Computed values

RbLu(CO$_3$)$_2$ (P2$_1$/m)
functional: PBE0
calculated E$_{gap}$: 6.76 eV

costibite CoSbS (Pmn21)
functional: DFT-r2SCAN
calculated E$_{gap}$: 0.00 eV
lab value: CoSbS (Pbca): band gap = 0.62 eV (single crystal, 10 K, absorption edge in optical conductivity)

Sr$_2$LaFe$_2$O$_7$ (I4/mmm)
functional: DFT-r2SCAN
calculated E$_{gap}$: 0.00 eV

pentlandite Co$_9$S$_8$, treated as non-magnetic
functional: r²SCAN+rVV10
calculated E$_{gap}$: 0.00 eV
lab value: Co9S8 (Fm-3m): band gap = 0 eV (metallic, no gap)

alpha-PbO2-type MgH$_2$
functional: DFT-r2SCAN
calculated E$_{gap}$: 4.28 eV

TlS (P21/c)
functional: DFT-HSE06
calculated E$_{gap}$: 1.70 eV
lab value: TlS (I4/mcm): band gap = 0.94 eV (thermal gap from electrical transport)

AgNiF3 (Pnma)
functional: DFT-PBE
calculated E$_{gap}$: 1.27 eV

KCuS (Pnma)
functional: DFT-HSE06
calculated E$_{gap}$: 2.79 eV

Li$_2$GeN$_2$ (P$\bar{3}$m1)
functional: DFT-HSE06
calculated E$_{gap}$: 3.99 eV

Ba$_4$CdS$_5$ (I4/m)
functional: DFT-HSE06
calculated E$_{gap}$: 2.94 eV

LiMn$_6$Ge$_4$Sb$_2$ (P6/mmm)
functional: DFT-r2SCAN
calculated E$_{gap}$: 0.00 eV

LiSr$_2$AlO$_4$ (I$\bar{4}$)
functional: DFT-HSE06
calculated E$_{gap}$: 5.63 eV

Mn2F7 (P-1)
functional: r²SCAN+rVV10
calculated E$_{gap}$: 0.53 eV

Ca$_2$CN (P$\bar{1}$)
functional: DFT-r2SCAN
calculated E$_{gap}$: 1.71 eV

AgInI$_2$ (I4/mcm)
functional: DFT-HSE06
calculated E$_{gap}$: 1.34 eV

Cs$_3$CdCl$_5$ (I4/mcm)
functional: DFT-HSE06
calculated E$_{gap}$: 4.98 eV